Simulation summary

- In2AsSe [P4/mmm, tetragonal]: r²SCAN+rVV10 bulk modulus 71 GPa
- ScAl2B6 [Pbam, orthorhombic]: r2SCAN bulk modulus 195 GPa
- B6C [R-3m, rhombohedral]: r2SCAN bulk modulus 221 GPa
- As3Se2 [R-3m, rhombohedral]: r²SCAN+rVV10 bulk modulus 42 GPa
- CuZn8Ta15N32 [C2, monoclinic]: r2SCAN bulk modulus 191 GPa
- rutile tin(IV) oxide [P4_2/mnm, tetragonal]: r2SCAN bulk modulus 208 GPa [measured: bulk modulus 205 GPa]
- cubic KSF [Fm-3m, cubic]: r²SCAN+rVV10 bulk modulus 29 GPa
- CuHg2InSe4 [Cm]: r2SCAN bulk modulus 52 GPa
- ScSbSe3 [P2_1/m, monoclinic]: r²SCAN+D4 bulk modulus 31 GPa
- TiMoN2 [P63/mmc]: r2SCAN bulk modulus 328 GPa
- η-Nb3Fe3N: r²SCAN+rVV10 bulk modulus 223 GPa
- chalcopyrite copper thiogallate: r2SCAN bulk modulus 86 GPa [measured: bulk modulus 96 GPa]
- KCeGeSe4 [P2_1, monoclinic]: r2SCAN bulk modulus 21 GPa
- BaCu2Ga2 [C2/c, monoclinic]: r2SCAN bulk modulus 62 GPa
- MgB4 [Pnma]: r²SCAN+rVV10 bulk modulus 165 GPa
- Mo2O3 [R-3c]: r²SCAN+U bulk modulus 196 GPa
- TaFe2B2 [P4/mbm, tetragonal]: r2SCAN bulk modulus 227 GPa
- CaNiBN [P4/nmm, tetragonal]: PBEsol bulk modulus 141 GPa
- Mg4CdSe5 [I-4]: r²SCAN+rVV10 bulk modulus 51 GPa
- Sm2Co15Ga2 [R-3m, rhombohedral]: r2SCAN bulk modulus 157 GPa
- Y11Ni4Zn9 [Cmmm, orthorhombic]: r2SCAN bulk modulus 68 GPa
- GeS (germanium(II) sulfide) [Cmcm, orthorhombic]: r²SCAN+D4 bulk modulus 26 GPa [measured: GeS (alpha-SnS type, Pnma): bulk modulus 40.7 GPa]
- Sr3TlN [C2/m]: r2SCAN bulk modulus 26 GPa
- Zr2CdIn [P4/mmm, tetragonal]: r2SCAN bulk modulus 99 GPa
- Fe10AlB3 [Fm-3m, cubic]: r2SCAN bulk modulus 187 GPa
- Lu16Cu15CoO48 [P-1, triclinic]: r²SCAN+U bulk modulus 153 GPa
- Cu4SnP10 [R3m, rhombohedral]: r2SCAN bulk modulus 66 GPa
- HoZrPt6 [Fm-3m, cubic]: r2SCAN bulk modulus 218 GPa
- Mg2Pt2Ga [P-3m1, trigonal]: r2SCAN bulk modulus 114 GPa
- Ba3Mg4Sn4 [Immm, orthorhombic]: r2SCAN bulk modulus 38 GPa
- SrMn3(PO4)3 [Imma]: r²SCAN+U bulk modulus 106 GPa
- FeGeSbO6 [P-31c, trigonal]: r²SCAN+U bulk modulus 197 GPa